Simulation summary

Calculations on CaZnSi(10-10) [No. 194] (2 Ca termination above ZnSi) with r2SCAN meta-GGA yield a vacuum work function of 2.56 eV.
Calculations on the (010) surface of Os4Al13 [C2/m] (ending in Os4Al13 over Os4Al13) with r2SCAN meta-GGA yield a vacuum work function of 4.60 eV.
With r2SCAN meta-GGA, we obtain for ScCuGe(0001) [No. 189] (Sc3Ge termination above Cu3Ge2) a vacuum work function of 3.88 eV.
Calculations on the (100) surface of La3Mg4Zn4 [Immm] (ending in La3Mg4Zn4 over La3Mg4Zn4) with r2SCAN meta-GGA yield a vacuum work function of 3.26 eV.
With r2SCAN meta-GGA, we obtain for the (101) surface of ScFe6Ga6 [Immm] (ending in Ga over Ga and 4 Fe) a vacuum work function of 4.44 eV.
Calculations on YAg2Zn3(10-10) [No. 191] (YZn termination above Ag) with r2SCAN meta-GGA yield a vacuum work function of 3.35 eV.
With r2SCAN meta-GGA, we obtain for hcp hafnium metal(10-11) (Hf termination above Hf) a vacuum work function of 3.94 eV. When Hf (P63/mmc) is measured, the work function is 3.65 eV.
With r2SCAN meta-GGA, we obtain for C40 vanadium disilicide(10-10) (2 Si termination above Si) a vacuum work function of 4.41 eV. In experiments on VSi2 (P6422), the work function is 4.63 eV (photoemission in ultrahigh vacuum).
With r2SCAN meta-GGA, we obtain for the (01-12) surface of Mo3Te4 [R-3] (ending in Te over half a plane of Te and Mo) a vacuum work function of 5.22 eV.
Calculations on β-Sr2GeN2(010) (Sr termination above N) with r2SCAN meta-GGA yield a vacuum work function of 1.32 eV.
Calculations on ScPtZn(001) [No. 63] (half a layer of Zn termination above ScPt) with r2SCAN meta-GGA yield a vacuum work function of 3.97 eV.
With r2SCAN meta-GGA, we obtain for Nb4NiP(101) [No. 124] (2 Nb termination above NiP) a vacuum work function of 4.06 eV.
With r2SCAN meta-GGA, we obtain for HoPdIn(10-10) [No. 189] (HoPdIn termination above In) a vacuum work function of 3.84 eV.
Calculations on La5Sn3C(0001) [No. 193] (La3Sn3 termination above La2C) with r2SCAN meta-GGA yield a vacuum work function of 3.48 eV.
Calculations on CaRh2Ge2(101) [No. 139] (Rh termination above Ge) with r2SCAN meta-GGA yield a vacuum work function of 4.87 eV.
Calculations on skutterudite SrRu4Sb12(211) (Sb termination above SrRu2) with r2SCAN meta-GGA yield a vacuum work function of 3.95 eV.
Calculations on Sr2AuAl7(100) [No. 99] (SrAuAl3 termination above SrAl4) with r2SCAN meta-GGA yield a vacuum work function of 3.79 eV.
With r2SCAN meta-GGA, we obtain for the (0001) surface of Zr4O [R-3] (ending in 3 Zr over O and 3 Zr) a vacuum work function of 4.30 eV.
Calculations on G-phase Hf6Co16Si7(111) (3 Co termination above 3 Hf) with r2SCAN meta-GGA yield a vacuum work function of 3.97 eV.
Calculations on the (001) surface of Zr3NiO [Cmcm] (ending in Zr over ZrNi) with r2SCAN meta-GGA yield a vacuum work function of 3.09 eV.
With r2SCAN meta-GGA, we obtain for ordered NbW0.25Mo0.75(100) [No. 123] (half a layer of Nb termination above WMo3) a vacuum work function of 3.51 eV.
With r2SCAN meta-GGA, we obtain for full-Heusler ScPd2Sn(111) (half a layer of Sn termination above Pd) a vacuum work function of 4.65 eV.
Calculations on ZnMoN2(0001) [No. 186] (Zn termination above N) with r2SCAN meta-GGA yield a vacuum work function of 4.84 eV.
With r2SCAN meta-GGA, we obtain for the (0001) surface of LaZnGa [P63/mmc] (ending in La over ZnGa) a vacuum work function of 2.97 eV.
With r2SCAN meta-GGA, we obtain for the (100) surface of YV2Al20 [Fd-3m] (ending in Y (out of YAl4) over 4 Al) a vacuum work function of 3.78 eV.
Calculations on the (101) surface of CuMg6ZnO8 [P4/mmm] (ending in half a plane of Mg2O2 over MgZnO2) with r2SCAN meta-GGA yield a vacuum work function of 4.13 eV.
Calculations on the (101) surface of Pd8Al21 [I41/a] (ending in Al over PdAl2) with r2SCAN meta-GGA yield a vacuum work function of 4.25 eV.
Calculations on skutterudite EuFe4P12(100) (4 P termination above 4 Fe) with r2SCAN meta-GGA yield a vacuum work function of 4.90 eV.
Calculations on the (100) surface of GaSi23 [Pm-3n] (ending in Ga (out of GaSi6) over 2 Si) with r2SCAN meta-GGA yield a vacuum work function of 4.62 eV.
With r2SCAN meta-GGA, we obtain for the (100) surface of Mo4CrSi3 [I4/mcm] (ending in Mo over Si) a vacuum work function of 4.06 eV.
Calculations on Ti2Ag(101) [No. 139] (Ag termination above Ti) with r2SCAN meta-GGA yield a vacuum work function of 4.08 eV.
Calculations on W3NiB3(001) [No. 63] (WB termination above WB and WB) with r2SCAN meta-GGA yield a vacuum work function of 4.47 eV.